Computed values

Li2MgSb2Zn (P-4m2, No. 115)
functional: LC-ωPBE
calculated VBM–CBM gap: 5.17 eV

B2NP (P-4m2, No. 115), at 2 GPa
functional: r²SCAN
calculated VBM–CBM gap: 1.48 eV

MgS3Zn2 (P3m1, No. 156), keeping the MgCd2S3 lattice
functional: AM05
calculated VBM–CBM gap: 1.70 eV

H6Hf2Te3Zr (Cm, No. 8)
functional: r²SCAN
calculated VBM–CBM gap: 0.50 eV

caesium hexafluorohafnate (P-3m1, No. 164)
functional: MN15-L
calculated VBM–CBM gap: 7.94 eV

GaInN6Y4 (P2/m, No. 10)
functional: PBEsol
calculated VBM–CBM gap: 1.05 eV

AsFS5 (P1, No. 1)
functional: LDA
calculated VBM–CBM gap: 0.69 eV

Ba2Cu3AgO4 (C2/m), +1% uniaxial strain along [010]
functional: r²SCAN
calculated VBM–CBM gap: 1.83 eV

CdLiO2Rb (C2/m, No. 12), +3% equibiaxial strain in (001), other strain components zero
functional: LDA
calculated VBM–CBM gap: 1.13 eV

2H-NbS2 (P63/mmc), +1.2% biaxial strain in the (0001) plane
functional: HSE06+D3(BJ)
calculated VBM–CBM gap: 0.00 eV
observed: unstrained NbS2 (P63/mmc): band gap 0 eV (a metal, no gap)

AlI4Y (C2/m, No. 12)
functional: TPSS
calculated VBM–CBM gap: 0.57 eV

AlInN2 (P3m1, No. 156), +1.5% uniaxial strain parallel to [0001]
functional: WC
calculated VBM–CBM gap: 0.81 eV
observed: Al0.5In0.5N (alloy, wurtzite, P63mc): optical gap 2.56 eV (film, sputtered on sapphire, degenerate n-type 10^20-10^21 cm-3, Burstein-Moss shifted)

Ag2GeHgS2Te2 (C2, No. 5), -4.5% uniaxial strain parallel to [010]
functional: mBJ
calculated VBM–CBM gap: 0.67 eV

C2GeSi5 (Amm2, No. 38), at 1.5 GPa
functional: TPSS
calculated VBM–CBM gap: 0.00 eV

Al6HfRu3Ti2 (Imm2, No. 44)
functional: PBEsol+DMFT
calculated VBM–CBM gap: 0.30 eV

NbPt2 (Immm, No. 71), ε = +3% along [010], all other strain components zero
functional: HSE06
calculated VBM–CBM gap: 0.00 eV